Simulation summary

A (110)-cut slab of CdTe (around 12 angstroms thick, outermost tellurium swapped out for sulfur) was studied in HSE06@PBE, where its VBM depth below vacuum equals 5.85 eV.
A (100)-oriented surface of BiPO4 (space group Cmcm, #63) (10.5-Å-thick slab) was studied in r²SCAN, where its VBM depth below vacuum equals 7.64 eV.
Within HSE06@PBE, a 2D sheet of SiS2 (space group P4_2/nmc, #137) (3 monolayers) is found to have a VBM depth below vacuum of 6.26 eV.
Within r2SCAN+D3(BJ), a (100)-oriented surface of AlGa2P2Sb (space group I-4m2, #119) (6.1-Å-thick slab) is found to have a VBM depth below vacuum of 4.93 eV.
A (11-20)-oriented surface of MgHgSeTe (space group R3m, #160) (13.5-Å-thick slab) was studied in r2SCAN+D4, where its VBM depth below vacuum equals 5.51 eV.
Within PBE, a (001)-oriented surface of anatase HfO2 (7.8-Å-thick slab) is found to have a VBM depth below vacuum of 5.91 eV.
Within PBEsol, the (11-20) surface of ScYAlN3 (space group P3m1) (6.3 Å film) is found to have a VBM depth below vacuum of 3.37 eV.
Within LDA, a (100)-oriented surface of ZnCdMgO3 (space group Imm2, #44) (5.0-Å-thick slab) is found to have a VBM depth below vacuum of 5.77 eV.
Within PBEsol, a (11-20)-oriented surface of GaBN2 (space group P3m1, #156) (4.3-Å-thick slab) is found to have a VBM depth below vacuum of 5.23 eV.
Within LDA, a 2D sheet of BiSbSe3 (space group R3m, #160) (3 monolayers) (remark: doubtful) is found to have a VBM depth below vacuum of 5.54 eV.
A sheet of 2H-PbI2 (space group P-3m1) (1 layer) was studied in r2SCAN+rVV10, where its VBM depth below vacuum equals 6.62 eV.
A sheet of BiSbTeSe2 was studied in revPBE+D3(BJ) (remark: doubtful), where its VBM depth below vacuum equals 5.55 eV.
A (11-20)-oriented surface of 2H-AlN (7.8-Å-thick slab) was studied in PBE, where its VBM depth below vacuum equals 5.64 eV. Experimentally, AlN (P63mc) has an ionisation energy of 9.5 eV (air-exposed epitaxial film, unchanged after sputter and anneal, synchrotron ARUPS).
Within LDA, a (010)-oriented surface of Zn2CdMg2Te5 (space group Imm2, #44) (6.7-Å-thick slab) is found to have a VBM depth below vacuum of 5.57 eV.
Within PW91, a (10-10)-oriented surface of wurtzite InN (12.4-Å-thick slab) is found to have a VBM depth below vacuum of 5.13 eV.
The (001) surface of rock-salt PbTe (space group Fm-3m) (6.4 Å film) was studied in HSEsol, where its VBM depth below vacuum equals 4.82 eV. In the lab, PbTe (Fm-3m) shows an ionisation energy of 5 eV (photoemission threshold).
A (110)-oriented surface of In2PAs (space group I-42d, #122) (8.4-Å-thick slab) was studied in PBEsol, where its VBM depth below vacuum equals 5.07 eV.
Within HSE06@PBE, the (010) surface of HfZrO4 (space group P21/m) (3.6 Å film) is found to have a VBM depth below vacuum of 7.39 eV.
A 2D sheet of Ga3P3H2 (space group R3m, #160) (1 monolayer) was studied in r2SCAN+rVV10 (remark: doubtful), where its VBM depth below vacuum equals 3.64 eV.
A 2D sheet of Sn3HfS4Se4 (space group Pm, #6) (1 monolayer) was studied in HSE06@PBE (remark: doubtful), where its VBM depth below vacuum equals 6.48 eV.
Within PBEsol, a (100)-oriented surface of rutile-type MgH2 (20.1-Å-thick slab) is found to have a VBM depth below vacuum of 5.99 eV.
A (11-20)-oriented surface of wurtzite InSb (9.4-Å-thick slab) was studied in LDA, where its VBM depth below vacuum equals 4.86 eV. In the lab, InSb (F-43m) shows an ionisation energy of 4.77 eV (photothreshold).
A sheet of α-SnSe (space group Pnma) (4 layers) was studied in HSE06, where its VBM depth below vacuum equals 4.66 eV. Experiment gives SnSe (orthorhombic (GeS-type, Pnma)) an ionisation energy of 4.92 eV ((100) face, XPS secondary cut-off).
A (100)-cut slab of Y2O3 (film thickness ~11 Å) was studied in r²SCAN, where its VBM depth below vacuum equals 5.37 eV.